Crystal, Space group, Case, experimental value, Functional, Remark, Result
Y4In3GaSe2, No. 6, -, -, r²SCAN, -, average volume per atom 25.1 Å3/atom
VW2N3, R32, -, -, DFT-LDA, -, electronic density of states near the Fermi level (within about 0.2 eV) 0.496 states/eV per atom
15R-ZnS, R3m, +0.8% biaxial strain in the (0001) plane, unstrained ZnS (F-43m): highest zone-centre phonon 276.9 cm⁻¹ (inelastic neutron scattering at room temperature), GGA-PBEsol, without LO-TO splitting, ω_max(Γ) 334 cm-1
Fe2CoGe, No. 123, -, "Fe2CoGe (F-43m): saturation moment per atom 1.35 μB (polycrystal, 5 K, SQUID magnetometry at 5 T)", optB88-vdW, -, magnetic moment per atom 1.32 Bohr magnetons per atom
WCo, No. 51, "(001) biaxial strain, ε = -0.75%", -, HSE, without LO-TO splitting, ω_max(Γ) 273 cm-1
CsCl-type rhodium aluminide, -, under uniaxial strain of -1% in the [110] direction, -, vdW-DF-cx, without LO-TO splitting, ω_max(Γ) 294 cm-1
La2NiPtZn, No. 8, -, -, GGA-PBEsol, -, mass density 9.489 g cm⁻³; mean nearest-neighbour distance 2.724 Å; avg. distance from Ni to its 10 NNs 2.896 Å; avg. distance from Pt to its 10 NNs 2.913 Å
Sn4S5, No. 87, "(110) biaxial strain, ε = +2.4%", -, HSE, -, computed energy band gap 0.00 eV
Ca2VAsO7, No. 8, -, -, r²SCAN, -, shortest V–neighbor distance in the first coordination shell 1.687 Å; longest V bond length in the first coordination shell 1.782 Å
beta-hafnium nitride bromide, -, -, -, MACE-MPA-0+D3(BJ) (machine-learned potential), -, maximum zone-centre phonon frequency ω_max of the modelled cell 667.8 cm-1
TiPdAu, No. 107, -, -, MS0, -, ΔH_f -0.76 eV/atom
InGa2P3, No. 119, "(001) biaxial strain, ε = +2.4%", -, PET-OMat-S (machine-learned potential), without LO-TO splitting, ω_max(Γ) 333 cm-1